monoclinic BaPdSn (P2₁/c, monoclinic) by r2SCAN meta-GGA => volume 29.2 Å³ per atom
Rb4PbU3O12 (Im-3m) by r2SCAN meta-GGA => volume 17.0 Å³ per atom
hexagonal FrZn₃F₉ (P6/mmm, hexagonal) by r2SCAN meta-GGA => volume 14.2 Å³ per atom
SrCu2SiS4 (I-42m) by r2SCAN meta-GGA => volume 19.7 Å³ per atom
Na2Sr3CeO6 (C2/m) by r2SCAN meta-GGA => volume 15.6 Å³ per atom
orthorhombic lead fluorochloride (PbClF) (Pnma, orthorhombic) by r2SCAN meta-GGA => volume 21.0 Å³ per atom; vs observed: PbClF (P4/nmm): volume 20.32 Å³/atom (diffraction)
orthorhombic Hf₃IrC (Cmcm, orthorhombic) by r2SCAN meta-GGA => volume 16.8 Å³ per atom
monoclinic CsAuSe₂S (C2/c, monoclinic) by r2SCAN+rVV10 => volume 30.1 Å³ per atom
monoclinic Nd₄B₄O₁₁F₂ (C2/c, monoclinic) by r2SCAN meta-GGA => volume 10.9 Å³ per atom
cubic Rb₂HgNiF₆ (Fm3̄m, cubic) by r2SCAN+U => volume 15.8 Å³ per atom
Mg5RhIr2 (Pbam) by r2SCAN meta-GGA => volume 15.8 Å³ per atom
Pu3BrCl7 (P3m1) by r2SCAN+rVV10 => volume 33.0 Å³ per atom
orthorhombic Ba₆AgAu₅ (Immm, orthorhombic) by r2SCAN meta-GGA => volume 32.0 Å³ per atom
triclinic NiIn(BO₃)₂ (P1̄, triclinic) by r2SCAN+U => volume 9.4 Å³ per atom
monoclinic YTiF₇ (P2₁/c, monoclinic) by r2SCAN meta-GGA => volume 13.7 Å³ per atom
tetragonal Sr₂Pt₄CuAs₃ (P4̄m2, tetragonal) by r2SCAN meta-GGA => volume 19.4 Å³ per atom
monoclinic LaCuMgFeO₆ (Pc, monoclinic) by r2SCAN+U => volume 11.1 Å³ per atom
Ag2FeF6 (P42/mnm) by r2SCAN+U => volume 14.1 Å³ per atom
monoclinic NiGa₂GeO₆ (C2/c, monoclinic) by r2SCAN+U => volume 10.4 Å³ per atom
monoclinic Pt₈Zn₂Al (C2/m, monoclinic) by r2SCAN meta-GGA => volume 14.8 Å³ per atom
monoclinic Sr₃NiAg (C2/m, monoclinic) by r2SCAN meta-GGA => volume 35.6 Å³ per atom
hexagonal Sc₃Pt₂Au₃ (P6̄2m, hexagonal) by r2SCAN meta-GGA => volume 18.5 Å³ per atom
orthorhombic LaAuZn₂Al (Imm2, orthorhombic) by r2SCAN meta-GGA => volume 20.3 Å³ per atom
monoclinic Ca₃Ti₈S₁₆ (C2/m, monoclinic) by r2SCAN meta-GGA => volume 21.1 Å³ per atom